When Cu2HgSnSe3Te (Cm) is calculated with r2SCAN, the ΔEf is -0.29 eV atom⁻¹.

We ran EAM (force field) on Ti3Mo2 (R-3m) (+2% biaxial strain in the (0001) plane) and found that its energy relative to the unstrained structure is 12.64 meV/atom and its average in-plane normal stress (+ tensile, − compressive) is 5.893 GPa.

When Ru2Ge3 (P-4c2) is calculated with PBEsol, the theoretical electronic band gap is 0.33 eV. As measured, it has a band gap of 0.34 eV (high-temperature, thermal gap).

When Cs3RbPd2Te4 (C2) (at 2 GPa) is calculated with r2SCAN (remark: without LO-TO splitting), the highest phonon wavenumber at q = 0 (without LO–TO splitting) is 202 1/cm.

We ran PBEsol on Y2CN2O2 (P-3m1) (+1.5% biaxial strain in the (0001) plane) and found that its mean atomic volume is 13.9 A^3/atom.

We ran PBEsol on barium hexafluorogermanate (R-3m) and found that its mean atomic volume is 13.7 A^3/atom. Experiment gives it a volume of 13.63 Å³/atom (diffraction).

We ran PBEsol on BeOsSn (I4mm) and found that its incompressibility is 174 GPa.

When Ti2Mo (Cmcm) is calculated with MACE-MPA-0 (machine-learned potential), the lowest zone-center optical phonon frequency (negative if imaginary) is 103.6 1/cm.

When Na3Ag3SbAs (R3m) is calculated with GW (G0W0 from r²SCAN), the theoretical electronic band gap is 0.62 eV.

We ran GFN1-xTB (tight binding) on Si7C (Pm) and found that its lowest zone-center optical phonon frequency (negative if imaginary) is 92.13 1/cm.

When In2S2BrI (Cm) is calculated with HSE06+D3 (remark: without LO-TO splitting), the highest phonon wavenumber at q = 0 (without LO–TO splitting) is 317 1/cm.

We ran HSE06 on La2PdCuGe2 (P-6m2) and found that its mean atomic volume is 22.8 A^3/atom.

We ran PET-OMat-S+D3(BJ) (machine-learned potential) on Ga3PSb2 (P3m1) and found that its mean atomic volume is 25.8 A^3/atom.

We ran r2SCAN on TiVZn4 (F-43m) (remark: not the ground state) and found that its mean atomic volume is 14.4 A^3/atom.

We ran r2SCAN on scandium tantalate (C2/c) (-3.6% biaxial strain in the (001) plane) and found that its energy relative to the unstrained structure is 25.91 meV/atom and its average in-plane normal stress (+ tensile, − compressive) is -11.05 GPa.

We ran r2SCAN on MgPd2Zn3 (P6/mmm) and found that its product of resistivity and electron mean free path along the c direction is 7.839 10⁻¹⁶ Ω m².